Calculated properties

triclinic NiTeO$_{4}$ (P$\bar{1}$, triclinic), O$_{i}^{0}$ center, cell size N$_{atoms}$ = 36
functional: mBJ
theoretical widest gap near the Fermi level: 1.943 eV
theoretical gap between filled and empty levels: 1.943 eV

monoclinic ZnAl$_{2}$SnN$_{4}$ (Pm, monoclinic), Li$_{i}^{0}$ center, cell size N$_{atoms}$ = 32
functional: DFT-HSE06
theoretical widest gap near the Fermi level: 1.959 eV
theoretical gap between filled and empty levels: 0.000 eV

hexagonal YGaO$_{3}$ (P6$_{3}$cm, hexagonal), Ba$_{Y}$ center (site 1 of 2), 1 of 6 replaced
functional: HSE12
theoretical widest gap near the Fermi level: 3.272 eV
net spin moment of the cell: 1 μB
largest spin moment on one atom: 0.316 μB

tetragonal TaN (I4$_{1}$md, tetragonal), v$_{N}^{0}$ center, cell size N$_{atoms}$ = 36
functional: DFT-HSE06
theoretical widest gap near the Fermi level: 0.213 eV
theoretical gap between filled and empty levels: 0.213 eV
net spin moment of the cell: 1 μB
largest spin moment on one atom: 0.125 μB
experiment: undoped TaN (ε, hexagonal, P-62m): band gap 0 eV (a metal, no gap)

β-GaSe, Li$_{Ga}$ center, 1 of 16 replaced
functional: HSE06+D3(BJ)
theoretical widest gap near the Fermi level: 0.794 eV
experiment: undoped GaSe (P63/mmc): band gap 2.0 eV

cubic Ni$_{2}$GeO$_{4}$ (Fd$\bar{3}$m, cubic)
functional: r2SCANh
theoretical widest gap near the Fermi level: 3.435 eV
theoretical gap between filled and empty levels: 3.435 eV
largest spin moment on one atom: 1.722 μB
experiment: ordered moment 2.2 μB (cubic, for Ni, 4.2 K)

LiInW2O8 (C2/c), neutral O vacancy (site 3 of 4), 48-atom cell
functional: DFT-PBEsol
theoretical widest gap near the Fermi level: 1.755 eV
theoretical gap between filled and empty levels: 1.755 eV

rhombohedral Mg$_{2}$Pb$_{5}$S$_{4}$Se$_{3}$ (R3m, rhombohedral), v$_{S}^{0}$ center (site 3 of 4), cell size N$_{atoms}$ = 42
functional: HSEsol
theoretical widest gap near the Fermi level: 0.662 eV
theoretical gap between filled and empty levels: 0.662 eV